According to PET-OMAD-S (machine-learned potential), LaSO (No. 64) (under biaxial strain of -2.4% in the (010) plane) has a volume of 18.7 Å^3/atom. As measured, unstrained LaSO (Cmce) has a volume of 19.43 Å³/atom (diffraction).
At the r2SCAN meta-GGA level, NiAu5Sb (No. 123) shows a calculated energy gap of 0.00 eV.
At the HSE06 hybrid DFT level, ZnMgCo4Zr2 (No. 38) shows a calculated energy gap of 0.00 eV.
According to r2SCAN meta-GGA, TiMnO4 (P21/c) (+2% biaxial strain in the (001) plane, other dimensions held) has a net magnetization of 0.00 μB per atom.
At the DFT (PBEsol) level, Co3Pd5 (P4/mmm) (-3% biaxial strain in the (001) plane) shows a perpendicular strain ε_⊥ along the (001) normal of 3.554 %.
At the r²SCAN+rVV10 level, Ga7PAs6 (No. 160) (lattice fixed to that of Al7PAs6) shows a m_e* of 0.06 mₑ.
According to MS-PBEl, Ru2V2Ti2ZrHf (No. 115) has a net magnetization of 0.00 μB per atom.
According to rVV10, BiAsTe3 (No. 160) has a volume of 32.7 Å^3/atom.
At the DD-RSH-CAM level, Zn6CdSe7 (No. 160) shows a calculated energy gap of 2.21 eV.
At the DFT (PBEsol) level, GaAlAg2Se4 (No. 82) shows a calculated energy gap of 0.65 eV.
At the MS0 level, Hf4Ru3Co (Pmmm) (+1% biaxial strain in the (001) plane, other dimensions held) shows a N(E) within ~0.2 eV of E_F of 0.383 states/eV per atom, a spin polarization near E_F of 43.97 % and a maximum local spin moment of 1.507 μB.
According to LAK, LaYAl2O6 (Imm2) has a m_e* of 0.77 mₑ.